Within r2SCAN+SOC, rhombohedral Mg3Cu3In (R-3m) (using the Mg3Rh3In cell parameters) (remark: doubtful) is found to have an average DOS within approximately ±0.2 eV of the Fermi level of 0.303 states/eV per atom.
Within WC, triclinic Sb3AsO4F4 (P1) is found to have an electron effective mass m* of 0.86 m₀.
tetragonal MgMoPt6 (P4/mmm) was studied in r2SCAN, where its average DOS within approximately ±0.2 eV of the Fermi level equals 0.643 states/eV per atom.
Within PBEsol, triclinic CdIn2TeSSe2 (P1) is found to have a highest Γ-point phonon frequency of the simulation cell of 291.0 1/cm, a CdIn2S2Se2–CdIn2Te2Se2 mixing energy (C2 endmembers as reference) of 2.633 meV/atom and a directionally averaged hole effective mass (harmonic mean) of 0.214 m₀.
Within HSE06+D3(BJ), orthorhombic AuI (aurous iodide) (Cmme) is found to have a calculated bandgap energy of 1.8 eV.
Within TPSSh, In4GaSb5 (Imm2) is found to have a calculated bandgap energy of 0.2 eV. When Ga0.2In0.8Sb (alloy, F-43m) is measured, the band gap is 0.23 eV (polycrystal, 300 K, electrical and optical).
tetragonal Cu2ZnSnS4 (copper zinc tin sulphide) (I-4) was studied in r2SCAN+SOC, where its volume equals 20 Å³ per atom. As measured, Cu2ZnSnS4 (I-4) has a volume of 20.02 Å³/atom (293 K, diffraction).
rhombohedral Al4TeSeS2 (R3m) was studied in vdW-DF3-opt2, where its calculated direct band gap equals 1.052 eV.
triclinic AgInSnTe3Se (P1) was studied in PBEsol, where its B0 equals 28 GPa.
Within r2SCAN+SOC, orthorhombic In4AlP4As (Imm2) is found to have a volume of 25 Å³ per atom.
Within r2SCAN, Sr2PbSnO (P4/mmm) is found to have a volume of 26 Å³ per atom.
Within HSE06, rhombohedral SnZn3SeTe3 (R3m) is found to have a calculated bandgap energy of 0.0 eV.
monoclinic InAl7N5AsP2 (Pm) (+1% axial strain in the [010] direction) was studied in PET-OMAD-S (machine-learned potential), where its volume equals 14 Å³ per atom.
Within PET-MAD-S 1.6 (machine-learned potential), tetragonal RuRh3 (I4/mmm) (remark: without LO-TO splitting) is found to have a maximum zone-center phonon frequency (no LO-TO splitting) of 208 1/cm.
orthorhombic NbW3 (Immm) (4 GPa) was studied in r2SCAN, where its lowest Γ-point phonon frequency excluding acoustic modes (imaginary reported as negative) equals 156.8 1/cm.
tetragonal Ca5Mg (P4/mmm) was studied in PET-OMat-S (machine-learned potential), where its G_VRH equals 9.11 GPa, its modulus of elasticity (Hill average) equals 23.44 GPa, its elastic constant C11 equals 30.95 GPa, its elastic constant C12 equals 8.56 GPa, its elastic constant C13 equals 16.17 GPa and its elastic constant C33 equals 21.25 GPa.
monoclinic Ac2Lu2Te5S (Cm) ((010) biaxial strain, ε = -2.4%) was studied in r2SCAN, where its volume equals 32 Å³ per atom.
Within PET-OMat-S (machine-learned potential), Zn2STe (R3m) (+1.8% shear strain between [0001] and [1-100]) is found to have a lowest Γ-point phonon frequency excluding acoustic modes (imaginary reported as negative) of 34.43 1/cm.
Within SG4, tetragonal BaCuAlSi2 (I-4m2) (+0.8% axial strain in the [001] direction) is found to have an average DOS within approximately ±0.2 eV of the Fermi level of 0.250 states/eV per atom, a strain energy of 0.424 meV/atom and a uniaxial tensile stress (negative in compression) of 0.797 GPa.
α-V2O5 (Pmmn) (+2.25% shear strain between [010] and [100]) was studied in WC, where its calculated bandgap energy equals 1.8 eV. As measured, unstrained V2O5 (orthorhombic Pmmn) has an optical gap of 2.11 eV (powder, 300 K, UV-vis diffuse reflectance).
WPt2Ni (Pmmm) was studied in SOGGA, where its lowest Γ-point phonon frequency excluding acoustic modes (imaginary reported as negative) equals 102.9 1/cm.
cubic Mo3In (Pm-3n) was studied in HSE06, where its lowest Γ-point phonon frequency excluding acoustic modes (imaginary reported as negative) equals 97.36 1/cm.
monoclinic Bi2SO6 (C2/c) was studied in r2SCAN+D3(BJ) (remark: without LO-TO splitting), where its maximum zone-center phonon frequency (no LO-TO splitting) equals 1130 1/cm.
Within r2SCAN, trigonal CoAs2O6 (P-31m) (remark: not the ground state) is found to have a maximum atom-resolved spin moment of 2.699 μB. Experimentally, it has an ordered moment of 2.66 μB (for Co, low-temperature neutron powder diffraction).
Ba2LaRuO6 (R-3) (-1% uniaxial strain along [0001]) was studied in PBEsol (remark: not the ground state; without LO-TO splitting), where its maximum zone-center phonon frequency (no LO-TO splitting) equals 730 1/cm.
cubic WMnNiAl (F-43m) (+3% [001]/[110] shear strain) was studied in rMS-RPBEl, where its average DOS within approximately ±0.2 eV of the Fermi level equals 1.048 states/eV per atom, its average Fermi velocity equals 2.720 10⁵ m/s, its strain energy equals 4.846 meV/atom and its shear component of the stress tensor equals 3.888 GPa.
tetragonal La5Cu (P4/mmm) was studied in HSE06, where its volume equals 34 Å³ per atom.
NbO2 (Pa-3) was studied in rVV10, where its average DOS within approximately ±0.4 eV of the Fermi level equals 0.906 states/eV per atom.
Within PBEsol, monoclinic TaTiGe2 (P2/m) is found to have an average DOS within approximately ±0.2 eV of the Fermi level of 0.506 states/eV per atom, an average Fermi velocity of 4.818 10⁵ m/s, a G_VRH of 68.41 GPa, a modulus of elasticity (Hill average) of 178.3 GPa, a direction-averaged ωp of 5.237 eV and a mean ρ0 × λ over crystal directions of 11.23 10⁻¹⁶ Ω m².
AgCuZnPbSe4 (I-4) was studied in r2SCAN, where its formation energy from the elements equals -0.4 eV atom⁻¹.
tetragonal Sr5SSe4 (I4/mmm) was studied in DD-r2SCANH, where its calculated direct band gap equals 3.939 eV.
Within optPBE-vdW, tetragonal MoCo2NiAl2 (I4mm) is found to have a magnetization M of 0.1 Bohr magnetons per atom.